DFT results

CaPdIn (space group P-62m, hexagonal)
functional: r2SCAN+rVV10
bulk modulus: 72 GPa

CdZnSn2Sb4 (space group I-4, tetragonal)
functional: Boltzmann equation in r2SCAN+rVV10
remark: without scattering by electrons
ratio of the best direction's lattice thermal conductivity to the worst's at 300 K by the Boltzmann equation in r2SCAN: 1.06
lattice thermal conductivity in its worst direction at 300 K by the Boltzmann equation in r2SCAN: 7.06 W/(m K)
mean lattice thermal conductivity at 300 K by the Boltzmann equation in r2SCAN: 7.32 W/(m K)

Sc6WO12 (space group R-3, rhombohedral)
functional: DFT-HSE06
theoretical least direct gap: 4.93 eV
theoretical band gap with spin-orbit coupling: 4.72 eV
density: 5.00 g/cm³
energy above competing phases: 5 meV/atom

1T-Li2NiO2
functional: r2SCAN+U
free path beyond which half of the heat is carried at 300 K by the Boltzmann equation in r2SCAN+U: 32.2 nm
share of the heat-carrying phonons' scattering that is by four-phonon collisions at 300 K by the Boltzmann equation in r2SCAN+U: 6.0 %
share of the lattice thermal conductivity in r2SCAN+U at 300 K that is left in grains of 50 nm: 58 %

Mg3Rh4B2 (space group Cmmm, orthorhombic)
functional: DFT-r2SCAN
density: 7.33 g/cm³
energy above competing phases: 187 meV/atom
cohesive energy: 4.76 eV/atom
states at Fermi level: 0.38 per eV per atom

LaLuS3 (space group Pnma)
functional: DFT-r2SCAN
density: 5.57 g/cm³
energy above competing phases: -5 meV/atom
cohesive energy: 5.85 eV/atom

Y2CrSbO7 (space group Imma, orthorhombic)
functional: Boltzmann equation in r2SCAN+U
remark: without scattering by spins
ratio of the best direction's lattice thermal conductivity to the worst's at 300 K by the Boltzmann equation in r2SCAN+U: 1.32
lattice thermal conductivity in its worst direction at 300 K by the Boltzmann equation in r2SCAN+U: 3.24 W/(m K)
mean lattice thermal conductivity in r2SCAN+U at 300 K: 3.70 W/(m K)

Sc7Ge2Te2 (space group Imm2, orthorhombic)
functional: r2SCAN+rVV10
bulk modulus: 79 GPa

MoAlSi (space group P3212, trigonal), (11-20)-oriented surface
functional: DFT-r2SCAN
surface energy: 2.26 J/m2

Ti3MoAl2 (space group P-3m1, trigonal)
functional: anisotropic Eliashberg theory in r2SCAN
superconducting temperature by anisotropic Eliashberg theory in r2SCAN, with any correction for spin-orbit coupling: 0.0 K

TiRhSi (space group Pnma, orthorhombic)
functional: DFT-r2SCAN
density: 6.91 g/cm³
energy above competing phases: -87 meV/atom
cohesive energy: 5.96 eV/atom
states at Fermi level: 0.84 per eV per atom

MgAl2Si2O8 (space group P-1, triclinic)
functional: DFT-HSE06
theoretical band gap: 6.66 eV

ZrNbGa (space group P63/mmc), spin-orbit: if heavy
functional: anisotropic Eliashberg theory in r2SCAN
superconducting temperature by anisotropic Eliashberg theory in r2SCAN, with any correction for spin-orbit coupling: 0.0 K

VO2(B) (space group C2/m)
functional: Boltzmann equation in r2SCAN
remark: without scattering by electrons or spins
ratio of the best direction's lattice thermal conductivity to the worst's at 300 K by the Boltzmann equation in r2SCAN: 1.35
lattice thermal conductivity in its worst direction at 300 K by the Boltzmann equation in r2SCAN: 7.33 W/(m K)
mean lattice thermal conductivity in r2SCAN at 300 K: 8.3 W/(m K)
lab value: VO2 (P21/c): thermal conductivity = 3.5 W/(m K) (polycrystal, 99% dense, 295 K, laser flash)

LaGaTeO6 (space group P-31c, trigonal)
functional: Boltzmann equation in r2SCAN
share of the lattice thermal conductivity that is tunnelling between modes at 300 K by the Boltzmann equation in r2SCAN: 5.07 %
ratio of the best direction's lattice thermal conductivity to the worst's at 300 K by the Boltzmann equation in r2SCAN: 1.27
lattice thermal conductivity in its worst direction at 300 K by the Boltzmann equation in r2SCAN: 5.92 W/(m K)
mean width of the phonons, as a share of their frequency, in r2SCAN at 300 K: 1.5 %
mean lattice thermal conductivity in r2SCAN at 300 K: 6.98 W/(m K)

CClF3 (space group Cmc21)
functional: the Bethe-Salpeter equation for an X-ray absorption spectrum (on r2SCAN's bands)
cross-section at the first peak of the C K edge by the Bethe-Salpeter equation: 6.30 Mb

Sc4RhIn (space group F-43m, cubic)
functional: DFT-r2SCAN
remark: the magnetic order is undecided
largest atomic moment: 0.06 μB
magnetisation: 0.04 T
size of the spin polarisation at Fermi level: 33 %

Ca2FePdO6 (space group P21/c)
functional: r2SCAN+U
formation energy: -1.96 eV/atom

HgCd4 (space group I4/mmm, tetragonal)
functional: DFT-r2SCAN
volume: 22.5 Å³/atom

β-tungsten monoboride (space group Cmcm, orthorhombic)
functional: DFT-r2SCAN
volume: 10.3 Å³/atom
lab value: WB (I41/amd): volume = 10.27 Å³/atom (diffraction)

Sc2SnTe (space group R-3m)
functional: the bands' velocities (r2SCAN, with PBEsol's spin-orbit correction)
plasma energy in r2SCAN: 2.41 eV

Zr2PbC MAX phase
functional: DFT-r2SCAN
bulk modulus: 125 GPa

Fe5Ge (space group P-3m1, trigonal), double counting: fixed, bands: pbesol, kelvin: 600
functional: PBEsol+DMFT at 600 K with a fixed double counting
resistivity's change with a tenth of the assumed scattering rate: 5 %
paramagnet's power factor at 600 K by DMFT: 0.0 μW/(cm K²)
paramagnet's electronic thermal conductivity at 600 K by DMFT: 11.1 W/(m K)

Sr2IrO5 (space group Pnma, orthorhombic)
functional: DFT-r2SCAN
theoretical band gap: 0.78 eV